| Crystal | Space group | System | Method | Result | measured |
|---|---|---|---|---|---|
| BiSCl | P-3m1 | - | r2SCAN+rVV10 | formation energy from the elements -0.8 eV per atom | BiSCl (Pnma): formation enthalpy = -207.5 kJ/mol, or -0.7169 eV/atom (powder, 298 K, decomposition pressure measurements) |
| TlSnF7 | P2_1 | - | r2SCAN+rVV10 | theoretical density 6.11 g/cm³; E_coh per atom 3.75 eV per atom | - |
| LiAlO2 | Fd-3m | - | r²SCAN | formation energy from the elements -3.0 eV per atom | LiAlO2 (P41212): formation enthalpy = -1190 kJ/mol (298 K, Kubaschewski's thermochemical tables) |
| zinc-blende HgSe | F-43m | compare: structure | LDA against the same structure | relative energy ΔE_LDA with respect to the trial's reported lower-energy structure -10 meV/atom | - |
| K2PtS2 | Immm | - | r²SCAN | mean atomic volume 24 Å^3/atom | volume = 23.82 Å³/atom (diffraction) |
| Cs2Li3YO4 | Ibam | - | GGA-PBE | formation energy from the elements -1.9 eV per atom | - |
| Ba3SiO | Cmcm | - | a learned potential, on a structure that the potential relaxed and DFT didn't | MLIP-relaxed volume (no DFT relaxation) 29.94 Å^3/atom; formation energy from a machine-learning potential on its own relaxed structure without DFT relaxation -1.250 eV per atom; MLIP energy above competing phases (MLIP-relaxed structure, no DFT relaxation) 162 meV/atom | - |
| NiV3S6 | P-1 | - | r²SCAN | mean atomic volume 17 Å^3/atom | - |
| Ni2Ga2Si | I4/mmm | - | r²SCAN | mean atomic volume 13 Å^3/atom | - |
| TaC/2.5 nm HfO2/0.5 nm SiO2 (O plane: 3 N, contact plane: 1 Mo + 3 Ru) | - | - | GGA-PBE | separation work 4.91 J m-2 | - |
| ballistically displaced Ge in GaP subjected to +2% strain | - | - | PBEsol with the dimer method | recombination barrier 0.839 eV | - |
| PtBe | Pm-3m | - | GGA-PBE | formation energy from the elements -0.7 eV per atom | - |
| Gd2Fe2I | P-6m2 | face: (0 0 1) | r2SCAN, with faces that PET-OMat relaxed and DFT didn't | formation energy ΔEf of a 5 nm nanocrystal, based on slabs optimized with a machine-learning force field alone -0.374 eV per atom | - |
| RbNi2As2 | I4/mmm | (001) surface, another cut, no spin | r²SCAN | γ_surf 0.6 J m-2 | - |
| ScGe | Cmcm | - | r²SCAN | theoretical density 5.12 g/cm³; formation energy with respect to competing phases -41 meV/atom; E_coh per atom 4.85 eV per atom; DOS(EF) 0.47 per eV per atom | - |
| TlGaF6 | R-3 | - | r2SCAN+rVV10 | formation energy from the elements -2.5 eV per atom | - |
| TiN/HfO2 (1.9 nm)/SiO2 (0.7 nm) with 3 N in the oxygen plane and 4 Al in the contact plane | - | - | r2SCAN | gate threshold voltage -0.192 V; channel carrier density ns 14.2 10¹²/cm²; effective workfunction 4.01 eV | - |
| ThRuSi | P4/nmm | (001) facet | RPBE | activation barrier Ea for dissociating gaseous H2 on the surface, calculated with the RPBE functional 0.35 eV; H2 dissociation TS energy (RPBE) 0.35 eV; RPBE energy of H2 fragments coadsorbed on neighboring sites -0.10 eV | - |
| Sr2RhSbO6 | P21/c | - | r2SCAN+rVV10 | mean atomic volume 12 Å^3/atom | - |
| PbSiTeO6 | P312 | - | r2SCAN+rVV10 | formation energy from the elements -1.8 eV per atom | - |
| beta-GaS | - | - | r2SCAN+rVV10 | net magnetic moment μ 0.0 Bohr magnetons per atom | - |
| InZr2SbO8 | C2/m | - | r²SCAN | theoretical density 6.02 g/cm³; formation energy with respect to competing phases 32 meV/atom; E_coh per atom 5.95 eV per atom | - |
| AcIrGaSn2 | P4/nmm | - | r²SCAN | formation energy from the elements -0.6 eV per atom | - |
| La4In | I4/m | (100) facet | r2SCAN+rVV10 | WF 2.7 eV | - |
| ScAl(BO3)2 | R-3 | - | GW (G₀W₀@r2SCAN) | calculated E_gap 8.0 eV | - |
| Al2O3: α-Al2O3 with 1 C and 1 N added, and 1 Al and 2 O removed, structure bc6945 | - | - | PBEsol | energy change from the start -1.14 eV | - |
| β-GaO(OH) | Pmn2_1 | - | DD-RSH-CAM with spin-orbit coupling | calculated lowest direct band-to-band transition energy minus band gap in DD-RSH-CAM 0.00 eV | - |
| ScZr2Po6 | P-31m | - | r2SCAN+rVV10 | calculated E_gap 0.0 eV | - |
| LaIrAl | Pnma | - | GGA-PBE | theoretical density 9.35 g/cm³; formation energy with respect to competing phases -56 meV/atom; E_coh per atom 5.82 eV per atom; DOS(EF) 0.66 per eV per atom | - |
| ZrSe3 | P21/m | - | r2SCAN+D4 | net magnetic moment μ 0.0 Bohr magnetons per atom | - |
| +1%-strained Si(111) with a mixed 2:1 P/H termination | - | - | LDA | grafting energy E_graft 0.138 eV per site; IP 5.26 eV; electron affinity χ 4.85 eV | - |
| 6R-TaSe2 | R3m | - | r2SCAN+rVV10 | mean atomic volume 22 Å^3/atom | TaSe2 (P63/mmc): volume = 21.58 Å³/atom (diffraction) |